Computed values

Experimentally, unstrained GeS (Pnma) has a smallest direct gap of 1.59 eV (single crystal, 295 K, photoreflectance). At the HSE06@PBE level, α-GeS ((100)-plane biaxial strain: +2.4%, cell clamped out of plane) shows a calculated lowest direct bandgap of 2.112 eV.

At the HSE03 level, hexagonal GaInO7Zn4 in P63/mmc shows a calculated lowest direct bandgap of 2.398 eV.

According to PBE0@PBE, tetragonal ordered AuCl0.5Br0.5 in I41md (-2.4% isotropic strain within the (001) plane) has a calculated lowest direct bandgap of 3.584 eV.

According to PBEsol+D3(BJ), cubic AsSbSr3 in Pm-3m (external pressure of 1 GPa) has a calculated lowest direct bandgap of 0.262 eV.

According to PBE+D3(BJ), trigonal INZn2 in P3m1 has a calculated lowest direct bandgap of 0.227 eV.

At the PBE0@PBE level, orthorhombic perovskite NbO3Rb shows a calculated lowest direct bandgap of 5.504 eV.

At the TPSS level, trigonal Be3CS in P3m1 (-3.6% isotropic strain within the (0001) plane) shows a calculated lowest direct bandgap of 2.156 eV.

At the DFT (PBEsol) level, an ultrathin sheet of Bi2S3 (+2.4% in-plane biaxial strain) shows a calculated lowest direct bandgap of 1.317 eV.

According to HSE06@PBE, perovskite F3KMg in Pm-3m (+2% isotropic strain within the (001) plane) has a calculated lowest direct bandgap of 9.586 eV.

At the hybrid DFT (HSE06) level, GeSb2Se4 in R3m shows a calculated lowest direct bandgap of 0.349 eV.

In the lab, Cl2Mg (R-3m) shows a band gap of 9.2 eV. At the HSE06@PBE level, CdI2-type Cl2Mg shows a calculated lowest direct bandgap of 6.944 eV.

At the HSE06@PBE level, PbB2GeO6 in R-3 (-1.5% biaxial strain in the (0001) plane) shows a calculated lowest direct bandgap of 5.867 eV.

Experimentally, unstrained PbTe (rocksalt, Fm-3m) has a smallest direct gap of 0.32 eV (300 K, direct). At the PBE0@PBE level, altaite (PbTe) (+1.2% strain applied along the [001] axis) shows a calculated lowest direct bandgap of 1.599 eV.

At the DFT (PBEsol) level, rhombohedral ordered Ge1.5Si1.5N4 in R3 shows a calculated lowest direct bandgap of 2.879 eV.

According to DFT (PBE), NaLiTa2O6 in Pmm2 has a calculated lowest direct bandgap of 2.363 eV.

At the DFT (PBE) level, tetragonal Mg2O6TiZr in I4/m shows a calculated lowest direct bandgap of 2.522 eV.

At the GW (G0W0@PBE) level, CuAu-ordered GaAlAs2 in P-4m2 shows a calculated lowest direct bandgap of 1.945 eV.

At the DFT (PBE) level, Mg2CdZn2O5 in R3m shows a calculated lowest direct bandgap of 0.705 eV.

At the rev-vdW-DF2 level, AlB5As6 in Pm shows a calculated lowest direct bandgap of 0.660 eV.

When unstrained Bi2Te3 (R-3m) is measured, the smallest direct gap is 0.18 eV. According to HSE06@PBE, rhombohedral Bi2Te3 in R-3m (+2.4% isotropic strain within the (0001) plane) has a calculated lowest direct bandgap of 0.399 eV.

At the hybrid DFT (HSE06) level, monoclinic Al2GaInSe6 in Cm shows a calculated lowest direct bandgap of 1.412 eV.

According to HSE06@PBE, monoclinic F8GaK4Li in C2/m has a calculated lowest direct bandgap of 6.886 eV.

According to HSE06@PBE, rhombohedral LiNaNb2O6 in R3 (+2.4% isotropic strain within the (0001) plane) has a calculated lowest direct bandgap of 4.967 eV.

According to DFT-LDA, an ultrathin sheet of GeSe (εxx = +6%, other strain components zero, x ∥ shortest lattice vector) has a calculated lowest direct bandgap of 1.040 eV.

Measurements on unstrained Cl6Cs2LiY (Fm-3m) find a band gap of 7.5 eV (estimate from optical spectroscopy). According to hybrid DFT (HSE06), elpasolite Cl6Cs2LiY (+2% strain along the [110] axis, no transverse cell relaxation) has a calculated lowest direct bandgap of 6.368 eV.

According to DFT (PBE), tetragonal BaNbO6ScSr in P4/nmm (-3.6% strain along the [110] axis, no transverse cell relaxation) has a calculated lowest direct bandgap of 0.669 eV.

At the HSEsol level, trigonal SSeZr in P3m1 (at the lattice parameters of SnSSe) shows a calculated lowest direct bandgap of 1.931 eV.

When Cd0.8Zn0.2Te (alloy, F-43m) is measured, the optical gap is 1.57 eV (300 K, transmission cut-on energy, optical transmission). According to DFT (PBEsol), Cd4ZnTe5 in Cm (-1.5% biaxial strain in the (001) plane) has a calculated lowest direct bandgap of 0.735 eV.

Measurements on LiNbO3 (R3c) find a smallest direct gap of 3.9 eV (single crystal, 298 K, direct transition). At the AM05 level, ferroelectric LiNbO3 in R3c shows a calculated lowest direct bandgap of 3.546 eV.

In experiments on O4SiZn2 (willemite, R-3), the band gap is 5.4 eV. According to HSE06@PBE, tetragonal O4SiZn2 in I-42d has a calculated lowest direct bandgap of 4.754 eV.

At the DFT (PBEsol) level, SnSi3O8 in C2/m shows a calculated lowest direct bandgap of 3.598 eV.

According to PBE0@PBE, orthorhombic GeO6Si2 in C222 has a calculated lowest direct bandgap of 7.390 eV.